When sudburyite (palladium antimonide) in #194 is calculated with DFT (PBEsol), the density is 9.400 g/cm³, the mean distance to the nearest neighbour is 2.740 Å, the lattice constant a is 4.085 Å, the lattice constant c is 5.579 Å and the mean distance from the Sb site to its 6 nearest neighbours is 2.740 Å. When it is measured, the density is 9.37 g/cm³ (sudburyite, directly measured) and a = 4.083, c = 5.602 Å (sudburyite). When In3BSb4 in P-43m is calculated with DFT (PBEsol) (remark: without LO-TO splitting), the top optical phonon is 450 cm⁻¹. When ordered Mg0.5Zn0.5O in #115 is calculated with DFT (PBEsol), the volume is 11.8 Å³ per atom. We ran DFT (PBEsol) on Al2BP3 in #156 ((0001) in-plane biaxial strain of -0.8%) and found that its energy relative to the unstrained cell is 1.397 meV/atom and its mean in-plane stress, positive in tension is -1.605 GPa. We ran GW (G0W0@PBE) on alpha-cesium chloride (at 4.5 gigapascals) and found that its calculated smallest direct gap is 7.398 eV. Measurements on CsCl (CsCl type, Pm-3m) at ambient pressure find a band gap of 8.3 eV (mostly low-temperature values). We ran DFT (PBEsol) on NaTl-type LiZn and found that its density of states within about 0.2 eV of the Fermi level is 0.303 states/eV per atom, its mean Fermi velocity is 10.17 10⁵ m/s, its shear modulus (Hill average) is 30.16 GPa, its Young's modulus (Hill average) is 74.83 GPa, its elastic constant C11 is 65.60 GPa and its elastic constant C12 is 39.34 GPa. We ran DFT (PBEsol) on ZrSiC2 in #156 and found that its volume is 13.2 Å³ per atom. When marcasite-type iron diselenide in #58 ((100) in-plane biaxial strain of +2.4%) is calculated with WC, the calculated band gap is 0.46 eV. Experiment gives unstrained FeSe2 (Pnnm) a band gap of 0.9 eV. When TiAgRu2 in #119 is calculated with DFT (PBEsol), the density is 10.30 g/cm³, the mean distance to the nearest neighbour is 2.714 Å, the lattice constant a is 3.839 Å, the lattice constant c is 7.833 Å and the mean distance from the Ru site to its 12 nearest neighbours is 2.733 Å. We ran GW (G0W0@PBEsol) on c-boron phosphide (+1% [111] uniaxial strain) and found that its calculated smallest direct gap is 4.148 eV. Experimentally, BP (F-43m) has a smallest direct gap of 4.25 eV (film, photo- and electroreflectance). We ran PET-OMAD-S (machine-learned potential) on NaZnAs in #129 and found that its bulk modulus is 40 GPa. We ran r2SCAN meta-GGA on rock-salt lanthanum phosphide (-1.5% [001] uniaxial strain) and found that its density is 5.095 g/cm³, its mean distance to the nearest neighbour is 2.990 Å, its shortest distance from P to its first shell of neighbours is 2.990 Å, its longest distance from P to its first shell of neighbours is 3.043 Å and its mean transverse strain is 0.233 %. Experiment gives unstrained LaP (Fm-3m) a density of 5.22 g/cm³.